{"formula": "AuZn₅", "sg": "Cmmm", "xc": "r²SCAN", "mass density [g/cm³]": 9.887, "mean nearest-neighbour (NN) spacing [angstrom]": 2.696, "a-axis lattice constant [angstrom]": 3.865, "unit-cell edge length b [angstrom]": 11.84, "lattice constant c [angstrom]": 3.845, "average Au-site bond length (12 nearest neighbors) [angstrom]": 2.768}
{"formula": "ordered Fe₃Ga₀.₅In₀.₅", "sg": "P4/mmm", "case": "on the lattice of Fe6GaAl", "xc": "r²SCAN", "mean nearest-neighbour (NN) spacing [angstrom]": 2.529, "average In-site bond length (12 nearest neighbors) [angstrom]": 2.618}
{"formula": "UCo2", "sg": "Fd-3m", "xc": "PBEsol", "remark": "doubtful", "magnetization M [μB per atom]": 0.20}
{"formula": "BaCu2Se2", "sg": "Pnma", "xc": "evGW0@r2SCAN", "calculated bandgap [eV]": 1.20, "experiment": "optical gap = 1.8 eV (roughly, at room temperature, by optical transmission and diffuse reflectance, on a polycrystal)"}
{"formula": "CaTiPb₂O₆", "sg": "F-43m", "xc": "LDA", "calculated bandgap [eV]": 2.10}
{"formula": "MgCdHg₂Te₄", "sg": "Pmm2", "xc": "PET-OMAD-S (machine-learned potential)", "incompressibility [GPa]": 37}
{"formula": "BaCaNH", "sg": "P6₃mc", "case": "+2.4% uniaxial strain along [0001]", "xc": "HSE06", "remark": "doubtful: two programs disagree under PBEsol", "average electron effective mass [m0]": 2.36}
{"formula": "L21 TiCo₂Al", "xc": "LDA", "density of states within about 0.2 eV of the Fermi energy [states/eV per atom]": 0.802, "average v_F [10⁵ m/s]": 2.408, "spin polarisation of the electronic states near the Fermi level [%]": 18.50, "largest on-site spin moment [Bohr magnetons]": 0.314, "experiment": "ordered moment = 0.35 μB (for Co)"}
{"formula": "BiPTe₂S₄", "sg": "P1", "xc": "r²SCAN", "average electron effective mass [m0]": 1.15}
{"formula": "In₂RuAlO₆", "sg": "R-3", "case": "on the lattice of Bi2RuAlO6", "xc": "rSCAN", "density of states within about 0.2 eV of the Fermi energy [states/eV per atom]": 0.222, "spin polarisation of the electronic states near the Fermi level [%]": -99.47, "largest on-site spin moment [Bohr magnetons]": 0.863}
{"formula": "Ni₃Se₄", "sg": "Fd-3m", "case": "+1.5% biaxial strain in the (001) plane, other dimensions held", "xc": "r²SCAN", "mean nearest-neighbour (NN) spacing [angstrom]": 2.347, "minimum first-shell coordination distance d_min of Se [angstrom]": 2.320, "longest Se bond length in the first coordination shell [angstrom]": 2.428}
{"formula": "body-centered cubic Ar", "xc": "MN15", "calculated bandgap [eV]": 11.24, "experiment": "Ar (solid): band gap = 14.2 eV (ionization to conduction band bottom)"}
{"formula": "CaMnAlIn₂", "sg": "P4/mmm", "case": "on the lattice of BaMnAlIn2", "xc": "PBEsol+SOC", "remark": "doubtful: the run may have ended in a false, metastable or unconverged electronic or spin state", "density of states within about 0.2 eV of the Fermi energy [states/eV per atom]": 0.705, "largest on-site spin moment [Bohr magnetons]": 1.399, "magnitude of the largest atomic orbital magnetic moment [Bohr magnetons]": 0.019}
{"formula": "YCo₂NiGa₄", "sg": "R-3m", "case": "-0.5% uniaxial strain along [0001]", "xc": "r²SCAN", "density of states within about 0.2 eV of the Fermi energy [states/eV per atom]": 0.522, "energy relative to the unstrained structure [meV atom⁻¹]": 0.174, "σ_uniaxial (tensile > 0) [GPa]": -0.752}
{"formula": "W₂V₂S₅Te₃", "sg": "Pm", "case": "-2.25% biaxial strain in the (100) plane, other dimensions held", "xc": "rev-vdW-DF2", "density of states within about 0.4 eV of the Fermi energy [states/eV per atom]": 0.581, "energy relative to the unstrained structure [meV atom⁻¹]": 7.866, "average in-plane stress (σ_xx + σ_yy)/2 (tensile > 0) [GPa]": -2.740}
{"formula": "Ru₂CoPt₄Ag", "sg": "P4/mmm", "xc": "HSE06", "remark": "doubtful", "lowest optical-branch frequency at the BZ center (negative for an imaginary mode) [cm⁻¹]": 77.19}
{"formula": "SnTe", "sg": "P6₃/mmc", "xc": "PBEsol+SOC", "density of states within about 0.2 eV of the Fermi energy [states/eV per atom]": 0.168, "average v_F [10⁵ m/s]": 5.972}
{"formula": "BeZnTe₂", "sg": "P-4m2", "xc": "WC", "calculated lowest direct bandgap [eV]": 1.963}
{"formula": "ordered Mg₀.₅Zn₀.₅Se", "sg": "Fdd2", "xc": "HSE06", "a-axis lattice constant [angstrom]": 8.251, "unit-cell edge length b [angstrom]": 8.249, "lattice constant c [angstrom]": 11.60, "mass density [g/cm³]": 4.166, "mean nearest-neighbour (NN) spacing [angstrom]": 2.499}
{"formula": "GeTi2C2Sn", "sg": "I-4m2", "xc": "PBEsol+DMFT", "calculated bandgap [eV]": 0.00}
{"formula": "GaSH", "sg": "Amm2", "case": "on the lattice of GaSF", "xc": "LDA", "calculated bandgap [eV]": 1.85}
{"formula": "Cs₂H₂Te", "sg": "C2/c", "case": "+1% biaxial strain in the (010) plane", "xc": "HSE06", "cell volume per atom [A^3/atom]": 36.1}
{"formula": "ordered In₀.₅Ga₀.₅Bi", "sg": "P3m1", "xc": "optB88-vdW", "heat of formation [eV per atom]": 0.04}
{"formula": "HgMg₃S₃Te", "sg": "P3m1", "xc": "MACE-MPA-0 (machine-learned potential)", "cell volume per atom [A^3/atom]": 26.9}
{"formula": "Pb₂Cd₃SeTe₄", "sg": "Cm", "xc": "r²SCAN", "a-axis lattice constant [angstrom]": 16.28, "unit-cell edge length b [angstrom]": 4.589, "lattice constant c [angstrom]": 11.38, "mass density [g/cm³]": 5.964, "mean nearest-neighbour (NN) spacing [angstrom]": 2.831, "conventional unit cell angle β [degrees]": 118.6}
{"formula": "Ta2Te3", "sg": "C2/m", "xc": "vdW-DF-cx", "density of states within about 0.2 eV of the Fermi energy [states/eV per atom]": 0.384}
{"formula": "Pb₃SnHgTe₅", "sg": "R3m", "xc": "optB88-vdW", "remark": "doubtful: the gap is so narrow that the bands may be crossed or inverted", "calculated bandgap [eV]": 0.11}
{"formula": "LiGe₂", "sg": "R-3m", "case": "+2% uniaxial strain along [0001]", "xc": "PBEsol", "density of states within about 0.2 eV of the Fermi energy [states/eV per atom]": 0.346, "average v_F [10⁵ m/s]": 7.486, "energy relative to the unstrained structure [meV atom⁻¹]": 1.035, "σ_uniaxial (tensile > 0) [GPa]": 0.880}
{"formula": "In₂Sb₂Se₃Te₃", "sg": "Imm2", "xc": "OFR2", "remark": "doubtful: it includes the strain energy of another functional's geometry", "heat of formation [eV per atom]": -0.14}
{"formula": "MnSe2", "sg": "R-3m", "case": "on the lattice of MnS2", "xc": "HSE06", "calculated bandgap [eV]": 0.00}
{"formula": "VWAl", "sg": "P3m1", "xc": "RPA@r2SCAN", "heat of formation [eV per atom]": -0.13}
{"formula": "ordered MnS₀.₅Te₀.₅", "sg": "Pmc2₁", "xc": "MACE-MPA-0 (machine-learned potential)", "G_Hill [GPa]": 13.27, "Young's modulus (Voigt–Reuss–Hill average) [GPa]": 35.60, "Poisson's ratio ν_H in the Hill approximation": 0.341, "polycrystalline longitudinal elastic wave velocity v_l [km s⁻¹]": 3.673, "S-wave velocity of the polycrystalline material [km s⁻¹]": 1.804, "elastic Debye temperature θ_D [K]": 200.0}